DFT results

GGA-PBE run on 2H-SiC, started as wurtzite finished: static permittivity = 10.6 [measured: SiC (α, P63mc): static permittivity = 9.7 (298 K)]
r²SCAN run on hexagonal ordered Hf₀.₅Zr₀.₅ in P6̄m2, no. 187, at 1.5 GPa finished: density of states within about 0.2 eV of the Fermi level = 0.750 states/eV per atom, mean Fermi velocity = 3.715 10⁵ m/s
DFT-LDA run on monoclinic ordered Mg₀.₃₇₅Zn₀.₆₂₅O in Pm, no. 6, +2% uniaxial strain along [001] finished: longest distance from O to its first shell of neighbours = 1.975 Å, mean transverse strain = -0.724 %
GGA-PBEsol run on rhombohedral ZrGe₂N₄ in R3m, no. 160, -1.5% uniaxial strain along [0001] (remark: doubtful) finished: hole mass (harmonic mean over directions) = 1.102 m_e
GGA-PBE run on rhombohedral Sn₂CGe in R3m, no. 160 finished: density = 5.882 g/cm³, mean distance to the nearest neighbour = 2.344 Å, lattice constant a = 3.960 Å, lattice constant c = 20.09 Å, mean distance from the Sn site to its first shell of neighbours = 2.331 Å
MACE-MPA-0 (machine-learned potential) run on rhombohedral Lu₂GaAlO₆ in R3, no. 146 finished: elastic constant C44 = 73.57 GPa, Poisson's ratio (Hill average) = 0.310, longitudinal speed of sound in a polycrystal = 6.063 km/s, transverse speed of sound in a polycrystal = 3.181 km/s, elastic Debye temperature = 469.7 K
GGA-PBEsol run on hexagonal ordered Ta₀.₅Nb₀.₅C in P6̄, no. 174 finished: density of states within about 0.4 eV of the Fermi level = 0.536 states/eV per atom
GGA-PBEsol run on wolframite-type FeWO₄, spins alternating (001) planes (remark: doubtful: the average over energy may be far from the value at the Fermi level itself, and can even change the other way) finished: density of states within about 0.4 eV of the Fermi level = 0.567 states/eV per atom
GGA-PBE run on orthorhombic ScNbH₂ in Pmmm, no. 47, +0.8% uniaxial strain along [100] (remark: doubtful) finished: mean Fermi velocity = 3.149 10⁵ m/s
PET-OMat-S (machine-learned potential) run on triclinic CoAg₄ in P1̄, no. 2 finished: volume = 16.6 Å³ per atom
GGA-PBEsol run on trigonal PdTe₂ in P3̄m1, no. 164, -3% biaxial strain in the (0001) plane, other dimensions held (remark: without LO-TO splitting) finished: top optical phonon = 197 cm⁻¹
MACE-MPA-0 (machine-learned potential) run on orthorhombic Au₂Ta₂P₃Cl₃ in Amm2, no. 38 finished: volume = 19.6 Å³ per atom
GGA-PBE run on trigonal AlScO₃ in P3m1, no. 156 finished: mean electron mass = 0.46 electron masses
GGA-PBE run on tetragonal MgSb₂O₆ in P4₂/mnm, no. 136 finished: volume = 11.6 Å³ per atom [measured: volume = 10.97 Å³/atom (diffraction)]
PET-OMat-S (machine-learned potential) run on monoclinic TiV₃O₈ in Cm, no. 8, -1.2% biaxial strain in the (001) plane finished: volume = 11.9 Å³ per atom
r²SCAN run on rhombohedral CuZnSe₂ in R3m, no. 160, +2% biaxial strain in the (0001) plane finished: density of states within about 0.2 eV of the Fermi level = 0.521 states/eV per atom, mean Fermi velocity = 4.311 10⁵ m/s, energy relative to the unstrained cell = 6.380 meV/atom, mean in-plane stress, positive in tension = 2.358 GPa